DFT results

trigonal SiGe in P3m1, no. 156 by PBEsol (remark: without LO-TO splitting) => highest phonon wavenumber at q = 0 (without LO–TO splitting) 467 cm-1; vs observed: Si0.5Ge0.5 (diamond-type random alloy, Fd-3m): highest zone-centre phonon 490 cm⁻¹ (film, 300 K, Raman scattering)
alpha-alane (aluminium hydride) by PBEsol => volume 8.0 Å³ per atom; vs observed: AlH3 (Pnnm): volume 9.52 Å³/atom (293 K, diffraction)
tetragonal Ni2CaSi2 in I4/mmm, no. 139 by PBEsol => a-axis lattice constant 3.942 Å, lattice parameter c 9.583 Å, calculated density 4.764 g/cm3, mean NN distance 2.436 Å; vs observed: a = 3.987, c = 9.672 Å (diffraction)
trigonal Pt2AgRu in P3m1, no. 156 by r²SCAN => density of states N(E) averaged over approximately EF ± 0.2 eV 1.104 states/eV per atom, Fermi velocity averaged over the Fermi surface 3.293 10⁵ m/s, polycrystalline shear modulus in the Voigt-Reuss-Hill approximation 66.34 GPa, Young's modulus (Voigt–Reuss–Hill average) 180.8 GPa, elastic stiffness constant C11 374.5 GPa, elastic stiffness constant C12 172.9 GPa
NaCl-type scandium monoantimonide, under an applied pressure of 4.5 GPa by PET-OMAD-S (machine-learned potential) => bulk elastic modulus 86 GPa; vs observed: ScSb (Fm-3m) at ambient pressure: bulk modulus 58 GPa
cubic sodium antimony hexafluoride in Fm-3m, no. 225, under an applied pressure of 10 GPa by r²SCAN => volume 14.8 Å³ per atom; vs observed: NaSbF6 (Fm-3m) at ambient pressure: volume 17.13 Å³/atom (diffraction)
trigonal GaCaGeH in P3m1, no. 156 by PBEsol => bulk elastic modulus 56 GPa
rhombohedral cadmium dichloride in R-3m, no. 166, uniaxial strain ∥ [11-20]: +2.4% by PBE+D3(BJ) => calculated min. direct gap 3.521 eV; vs observed: unstrained CdCl2 (R-3m): band gap 6.4 eV (single crystal, near-normal-incidence reflectance)
gallium(III) antimonide by MS2 => volume 28.5 Å³ per atom
trigonal CSi7 in P3m1, no. 156 by PBEsol (remark: without LO-TO splitting) => highest phonon wavenumber at q = 0 (without LO–TO splitting) 710 cm-1
rhombohedral ZnMgSe2 in R-3m, no. 166 by PBEsol (remark: without LO-TO splitting) => highest phonon wavenumber at q = 0 (without LO–TO splitting) 269 cm-1
C in Fd-3m by GFN1-xTB (tight binding) (remark: without LO-TO splitting) => highest phonon wavenumber at q = 0 (without LO–TO splitting) 1320 cm-1; vs observed: highest zone-centre phonon 1332 cm⁻¹ (diamond, single crystal, Raman)